Computed values

| Crystal | Space group | System | Theory | Remark | Volume per atom [A^3/atom] | observed |
|---|---|---|---|---|---|---|
| rock-salt TiN | - | (001)-plane biaxial strain: +3% | DFT-LDA | - | 10 | unstrained TiN (Fm-3m): volume 9.49 Å³/atom (diffraction) |
| BaCdNi4O8 | Imm2 | - | PBE+U | - | 14 | - |
| Na6GeWO8 | P2 | - | PET-OMat-S (machine-learned potential) | - | 12 | - |
| Hf2Ti3CN4 | C2/m | (100)-plane biaxial strain: +2% | PET-OMat-S (machine-learned potential) | - | 11 | - |
| ordered In0.75Al0.25P0.75As0.25 | P3m1 | +1.5% uniaxial strain parallel to [0001] | GFN1-xTB (tight binding) | - | 26 | - |
| IrCu6Al | R-3m | -3% biaxial strain in the (0001) plane | r2SCAN meta-GGA | - | 12 | - |
| SnSiO4 | Cmmm | +0.8% biaxial strain in the (100) plane | rigid-ion Morse (force field) | - | 10 | - |
| Bi2TeSe | P3m1 | - | PBE+D3(BJ) | - | 31 | - |
| SrBiCuS3 | Cmcm | - | BLYP | - | 25 | - |
| ordered GaP0.5As0.5 | P3m1 | - | GGA-PBEsol | - | 21 | - |
| TiW2NbSi4 | Pmm2 | +1.6% uniaxial strain parallel to [100] | GGA-PBE | - | 15 | - |
| LiMn2O4 | Imma | - | GGA-PBEsol | not the ground state | 10 | LiMn2O4 (Fd-3m): volume 10.02 Å³/atom (diffraction) |
| ordered Mg0.5Zn0.5WO3 | R3 | - | GGA-PBEsol | - | 11 | - |
| TiTaSi4 | F222 | under an applied pressure of 8 GPa | GGA-PBE | - | 14 | - |
| TiNiGe | Pnma | (010)-plane biaxial strain: +2.4% | GGA-PBEsol | - | 14 | - |
| WMoO6 | I4/mmm | -1.5% biaxial strain in the (100) plane | GGA-PBEsol | - | 13 | - |
| TiCoNi2Al2 | Amm2 | -1.6% uniaxial strain parallel to [010] | GGA-PBEsol | - | 12 | - |
| rutile WO2 | P4_2/mnm | - | GGA-PBE | - | 11 | WO2 (P21/c): volume 11.09 Å³/atom (diffraction) |
| MgZnAsI | P3m1 | - | PBE+D3 | - | 30 | - |
| Pb2BiTaO6 | Amm2 | -1.5% biaxial strain in the (100) plane | GGA-PBEsol | - | 16 | - |
| MnFeCo6 | P4/mmm | - | PET-OMat-S (machine-learned potential) | - | 11 | - |
| Fe5Co4Ni | Cmmm | - | EAM (force field) | - | 11 | - |
| Zn2InMn3O8 | R-3m | - | PBE+U | - | 12 | - |
| MgMnO2 | R3m | - | GGA-PBE | - | 13 | - |
| Li6NBr3 | I4/m | - | PET-OMat-S (machine-learned potential) | - | 18 | Li6NBr3 (Fm-3m): volume 17.59 Å³/atom (diffraction) |
| In2B3NAs4 | R3m | - | PET-OMAD-S (machine-learned potential) | - | 16 | - |
| TaNbCN | P-6 | +1.5% biaxial strain in the (11-20) plane | MACE-MPA-0 (machine-learned potential) | - | 12 | - |
| lanarkite (Pb2SO5) | - | (001)-plane biaxial strain: +1% | GGA-PBE | - | 17 | unstrained Pb2SO5 (C2/m): volume 15.61 Å³/atom (diffraction) |
| ordered Rb0.5K0.5H2N | Pm | -0.75% uniaxial strain parallel to [100] | r2SCAN meta-GGA | - | 14 | - |
| ZnGeAs2 | R3m | - | DFT-LDA | - | 22 | ZnGeAs2 (I-42d): volume 22.40 Å³/atom (diffraction) |
| CrVO4 | Cmmm | -3% uniaxial strain parallel to [001] | GGA-PBE | - | 10 | unstrained CrVO4 (Cmcm): volume 11.38 Å³/atom (diffraction) |
| ordered GeS0.5Se0.5 | P2_1/m | +1.5% uniaxial strain parallel to [010] | rev-vdW-DF2 | - | 22 | - |